Calculated properties

BiBrF2 (#39); HSE06 with spin-orbit coupling; fraction of the CBM spin texture along a single axis (HSE06): 100 %; HSE06 spin splitting at the conduction band minimum: 295 meV; bandgap calculated using HSE06 with SOC: 2.20 eV; proportion of spin along one axis at the top of the valence band (HSE06 functional): 100 %; HSE06 spin splitting at the valence band maximum: 2 meV; Rashba spin-orbit coupling parameter at the bottom of the conduction band in HSE06: 0.96 eV Å
Cs4PbSbF3 (P3m1); HSE06 with spin-orbit coupling; fraction of the CBM spin texture along a single axis (HSE06): 50 %; HSE06 spin splitting at the conduction band minimum: 14 meV; bandgap calculated using HSE06 with SOC: 0.61 eV; HSE06 spin splitting at the valence band maximum: 0.000 meV; Rashba spin-orbit coupling parameter at the bottom of the conduction band in HSE06: 0.93 eV Å; coefficient of the k-linear term in the valence-band-edge spin splitting calculated with HSE06: 0.00 eV Å
TaScPb2O6 (#146); HSE06 with spin-orbit coupling; fraction of the CBM spin texture along a single axis (HSE06): 82 %; HSE06 spin splitting at the conduction band minimum: 14 meV; bandgap calculated using HSE06 with SOC: 3.73 eV; proportion of spin along one axis at the top of the valence band (HSE06 functional): 91 %; HSE06 spin splitting at the valence band maximum: 6 meV; Rashba spin-orbit coupling parameter at the bottom of the conduction band in HSE06: 0.34 eV Å
Sb4Te3Se3 (#8); HSE06 with spin-orbit coupling; fraction of the CBM spin texture along a single axis (HSE06): 51 %; HSE06 spin splitting at the conduction band minimum: 188 meV; bandgap calculated using HSE06 with SOC: 0.08 eV; proportion of spin along one axis at the top of the valence band (HSE06 functional): 55 %; HSE06 spin splitting at the valence band maximum: 115 meV; Rashba spin-orbit coupling parameter at the bottom of the conduction band in HSE06: 3.14 eV Å; vs observed: Sb2Se1.5Te1.5 (alloy): optical gap 0.09 eV (optical properties)
PbAg3SI3 (#160); HSE06 with spin-orbit coupling; fraction of the CBM spin texture along a single axis (HSE06): 50 %; HSE06 spin splitting at the conduction band minimum: 159 meV; bandgap calculated using HSE06 with SOC: 1.56 eV; HSE06 spin splitting at the valence band maximum: 16 meV; Rashba spin-orbit coupling parameter at the bottom of the conduction band in HSE06: 1.63 eV Å; HSE06 overall share of conduction-band-edge spins along a single axis: 50 %
Pb5Sr3TeBr14 (#8); HSE06 with spin-orbit coupling; fraction of the CBM spin texture along a single axis (HSE06): 64 %; HSE06 spin splitting at the conduction band minimum: 25 meV; bandgap calculated using HSE06 with SOC: 1.97 eV; proportion of spin along one axis at the top of the valence band (HSE06 functional): 95 %; HSE06 spin splitting at the valence band maximum: 177 meV; Rashba spin-orbit coupling parameter at the bottom of the conduction band in HSE06: 0.53 eV Å
SnHgTl2S4 (#121); HSE06 with spin-orbit coupling; fraction of the CBM spin texture along a single axis (HSE06): 50 %; HSE06 spin splitting at the conduction band minimum: 1 meV; bandgap calculated using HSE06 with SOC: 1.43 eV; HSE06 spin splitting at the valence band maximum: 0.000 meV; Rashba spin-orbit coupling parameter at the bottom of the conduction band in HSE06: 0.08 eV Å; HSE06 Rashba coefficient α_R at the VBM: 0.04 eV Å
Pb2Rb2O3 (#199); HSE06 with spin-orbit coupling; fraction of the CBM spin texture along a single axis (HSE06): 33 %; HSE06 spin splitting at the conduction band minimum: 31 meV; bandgap calculated using HSE06 with SOC: 1.88 eV; HSE06 spin splitting at the valence band maximum: 0.000 meV; Rashba spin-orbit coupling parameter at the bottom of the conduction band in HSE06: 0.57 eV Å; HSE06 Rashba coefficient α_R at the VBM: 0.01 eV Å
Bi3TeBr7 (#156); HSE06 with spin-orbit coupling; fraction of the CBM spin texture along a single axis (HSE06): 50 %; HSE06 spin splitting at the conduction band minimum: 4 meV; bandgap calculated using HSE06 with SOC: 1.86 eV; HSE06 spin splitting at the valence band maximum: 160 meV; Rashba spin-orbit coupling parameter at the bottom of the conduction band in HSE06: 0.16 eV Å; HSE06 overall share of conduction-band-edge spins along a single axis: 50 %
TlGeI2Cl (#8); HSE06 with spin-orbit coupling; fraction of the CBM spin texture along a single axis (HSE06): 99 %; HSE06 spin splitting at the conduction band minimum: 47 meV; bandgap calculated using HSE06 with SOC: 0.95 eV; proportion of spin along one axis at the top of the valence band (HSE06 functional): 54 %; HSE06 spin splitting at the valence band maximum: 1 meV; Rashba spin-orbit coupling parameter at the bottom of the conduction band in HSE06: 1.48 eV Å
HTeO2F (#19); HSE06 with spin-orbit coupling; fraction of the CBM spin texture along a single axis (HSE06): 100 %; HSE06 spin splitting at the conduction band minimum: 28 meV; bandgap calculated using HSE06 with SOC: 5.04 eV; proportion of spin along one axis at the top of the valence band (HSE06 functional): 57 %; HSE06 spin splitting at the valence band maximum: 3 meV; Rashba spin-orbit coupling parameter at the bottom of the conduction band in HSE06: 0.33 eV Å
AlInBi2Se6 (#160); HSE06 with spin-orbit coupling; fraction of the CBM spin texture along a single axis (HSE06): 50 %; HSE06 spin splitting at the conduction band minimum: 174 meV; bandgap calculated using HSE06 with SOC: 0.52 eV; proportion of spin along one axis at the top of the valence band (HSE06 functional): 50 %; HSE06 spin splitting at the valence band maximum: 152 meV; Rashba spin-orbit coupling parameter at the bottom of the conduction band in HSE06: 1.95 eV Å
AlGaTe2 (#160); HSE06 with spin-orbit coupling; fraction of the CBM spin texture along a single axis (HSE06): 89 %; HSE06 spin splitting at the conduction band minimum: 6 meV; bandgap calculated using HSE06 with SOC: 1.31 eV; proportion of spin along one axis at the top of the valence band (HSE06 functional): 50 %; HSE06 spin splitting at the valence band maximum: 3 meV; Rashba spin-orbit coupling parameter at the bottom of the conduction band in HSE06: 0.37 eV Å
BiZnCaSrAs (#46); HSE06 with spin-orbit coupling; fraction of the CBM spin texture along a single axis (HSE06): 97 %; HSE06 spin splitting at the conduction band minimum: 3 meV; bandgap calculated using HSE06 with SOC: 0.30 eV; proportion of spin along one axis at the top of the valence band (HSE06 functional): 75 %; HSE06 spin splitting at the valence band maximum: 12 meV; Rashba spin-orbit coupling parameter at the bottom of the conduction band in HSE06: 0.13 eV Å
BiPbO2Br (#107); HSE06 with spin-orbit coupling; fraction of the CBM spin texture along a single axis (HSE06): 50 %; HSE06 spin splitting at the conduction band minimum: 91 meV; bandgap calculated using HSE06 with SOC: 2.38 eV; HSE06 spin splitting at the valence band maximum: 53 meV; HSE06 overall share of conduction-band-edge spins along a single axis: 50 %; HSE06+SOC band gap indirectness (E_dir − E_g): 0.29 eV; vs observed: BiPbO2Br (alloy, I4/mmm): band gap 2.3 eV (absorption edge in diffuse reflectance at ambient pressure)
Bi2Te2S (#160); HSE06 with spin-orbit coupling; fraction of the CBM spin texture along a single axis (HSE06): 50 %; HSE06 spin splitting at the conduction band minimum: 51 meV; bandgap calculated using HSE06 with SOC: 0.50 eV; HSE06 spin splitting at the valence band maximum: 70 meV; Rashba spin-orbit coupling parameter at the bottom of the conduction band in HSE06: 0.75 eV Å; HSE06 overall share of conduction-band-edge spins along a single axis: 50 %; vs observed: Bi2Te2S (R-3m): band gap 0.22 eV (polycrystal, from the Seebeck coefficient against temperature)
Pb2K2O3 (#199); HSE06 with spin-orbit coupling; fraction of the CBM spin texture along a single axis (HSE06): 33 %; HSE06 spin splitting at the conduction band minimum: 88 meV; bandgap calculated using HSE06 with SOC: 1.75 eV; proportion of spin along one axis at the top of the valence band (HSE06 functional): 33 %; HSE06 spin splitting at the valence band maximum: 1 meV; Rashba spin-orbit coupling parameter at the bottom of the conduction band in HSE06: 0.99 eV Å
AlInBi2S5 (#156); HSE06 with spin-orbit coupling; fraction of the CBM spin texture along a single axis (HSE06): 50 %; HSE06 spin splitting at the conduction band minimum: 74 meV; bandgap calculated using HSE06 with SOC: 0.45 eV; proportion of spin along one axis at the top of the valence band (HSE06 functional): 50 %; HSE06 spin splitting at the valence band maximum: 43 meV; Rashba spin-orbit coupling parameter at the bottom of the conduction band in HSE06: 1.06 eV Å
AuSH (Aem2); HSE06 with spin-orbit coupling; fraction of the CBM spin texture along a single axis (HSE06): 99 %; HSE06 spin splitting at the conduction band minimum: 159 meV; bandgap calculated using HSE06 with SOC: 2.27 eV; proportion of spin along one axis at the top of the valence band (HSE06 functional): 99 %; HSE06 spin splitting at the valence band maximum: 2 meV; Rashba spin-orbit coupling parameter at the bottom of the conduction band in HSE06: 1.19 eV Å
CdPb6TeO10 (#20); HSE06 with spin-orbit coupling; fraction of the CBM spin texture along a single axis (HSE06): 62 %; HSE06 spin splitting at the conduction band minimum: 17 meV; bandgap calculated using HSE06 with SOC: 2.93 eV; proportion of spin along one axis at the top of the valence band (HSE06 functional): 95 %; HSE06 spin splitting at the valence band maximum: 9 meV; Rashba spin-orbit coupling parameter at the bottom of the conduction band in HSE06: 0.39 eV Å
Bi2TeSe2 (#160); HSE06 with spin-orbit coupling; fraction of the CBM spin texture along a single axis (HSE06): 50 %; HSE06 spin splitting at the conduction band minimum: 134 meV; bandgap calculated using HSE06 with SOC: 0.33 eV; HSE06 spin splitting at the valence band maximum: 41 meV; Rashba spin-orbit coupling parameter at the bottom of the conduction band in HSE06: 1.68 eV Å; HSE06 overall share of conduction-band-edge spins along a single axis: 50 %; vs observed: Bi2TeSe2 (alloy, R-3m): band gap 0.25 eV (ARPES at 10-80 K)
GaInZnSe4 (#82); HSE06 with spin-orbit coupling; fraction of the CBM spin texture along a single axis (HSE06): 50 %; HSE06 overall share of conduction-band-edge spins along a single axis: 50 %; valley splitting energy at the top of the valence band with the HSE06 hybrid functional: 0.000 meV; HSE06+SOC band gap indirectness (E_dir − E_g): 0.00 eV
CdTl2As2Te5 (#160); HSE06 with spin-orbit coupling; fraction of the CBM spin texture along a single axis (HSE06): 50 %; HSE06 spin splitting at the conduction band minimum: 19 meV; bandgap calculated using HSE06 with SOC: 0.36 eV; HSE06 spin splitting at the valence band maximum: 97 meV; Rashba spin-orbit coupling parameter at the bottom of the conduction band in HSE06: 0.96 eV Å; HSE06 overall share of conduction-band-edge spins along a single axis: 50 %
AgHgGaTe3 (Cc); HSE06 with spin-orbit coupling; fraction of the CBM spin texture along a single axis (HSE06): 88 %; HSE06 spin splitting at the conduction band minimum: 0.000 meV; bandgap calculated using HSE06 with SOC: 0.56 eV; proportion of spin along one axis at the top of the valence band (HSE06 functional): 94 %; HSE06 spin splitting at the valence band maximum: 13 meV; spin-orbit split-off energy Δ_SO (HSE06): 0.816 eV
Rb2TlBiO3 (R3m); HSE06 with spin-orbit coupling; fraction of the CBM spin texture along a single axis (HSE06): 50 %; HSE06 spin splitting at the conduction band minimum: 0.000 meV; proportion of spin along one axis at the top of the valence band (HSE06 functional): 50 %; HSE06 spin splitting at the valence band maximum: 13 meV; Rashba spin-orbit coupling parameter at the bottom of the conduction band in HSE06: 0.06 eV Å; HSE06 Rashba coefficient α_R at the VBM: 0.41 eV Å
Bi2InAlSe5 (P3m1); HSE06 with spin-orbit coupling; fraction of the CBM spin texture along a single axis (HSE06): 50 %; HSE06 spin splitting at the conduction band minimum: 121 meV; bandgap calculated using HSE06 with SOC: 0.09 eV; proportion of spin along one axis at the top of the valence band (HSE06 functional): 50 %; HSE06 spin splitting at the valence band maximum: 103 meV; Rashba spin-orbit coupling parameter at the bottom of the conduction band in HSE06: 1.65 eV Å
HfPbO3 (#160); HSE06 with spin-orbit coupling; fraction of the CBM spin texture along a single axis (HSE06): 50 %; HSE06 spin splitting at the conduction band minimum: 11 meV; bandgap calculated using HSE06 with SOC: 3.80 eV; proportion of spin along one axis at the top of the valence band (HSE06 functional): 95 %; HSE06 spin splitting at the valence band maximum: 13 meV; Rashba spin-orbit coupling parameter at the bottom of the conduction band in HSE06: 0.32 eV Å; vs observed: HfPbO3 (perovskite, Pbam): band gap 3.4 eV (optical measurement)
SnBaSb2Te5 (#156); HSE06 with spin-orbit coupling; fraction of the CBM spin texture along a single axis (HSE06): 50 %; HSE06 spin splitting at the conduction band minimum: 106 meV; bandgap calculated using HSE06 with SOC: 0.20 eV; proportion of spin along one axis at the top of the valence band (HSE06 functional): 50 %; HSE06 spin splitting at the valence band maximum: 64 meV; Rashba spin-orbit coupling parameter at the bottom of the conduction band in HSE06: 3.17 eV Å
Bi2BrF5 (#6); HSE06 with spin-orbit coupling; fraction of the CBM spin texture along a single axis (HSE06): 97 %; HSE06 spin splitting at the conduction band minimum: 111 meV; bandgap calculated using HSE06 with SOC: 3.85 eV; HSE06 spin splitting at the valence band maximum: 226 meV; Rashba spin-orbit coupling parameter at the bottom of the conduction band in HSE06: 0.74 eV Å; HSE06 overall share of conduction-band-edge spins along a single axis: 79 %
TlGe3TeI5 (#156); HSE06 with spin-orbit coupling; fraction of the CBM spin texture along a single axis (HSE06): 50 %; HSE06 spin splitting at the conduction band minimum: 9 meV; conduction-band Δ_SO (HSE06+SOC): 0.294 eV; bandgap calculated using HSE06 with SOC: 0.93 eV; proportion of spin along one axis at the top of the valence band (HSE06 functional): 50 %; HSE06 spin splitting at the valence band maximum: 12 meV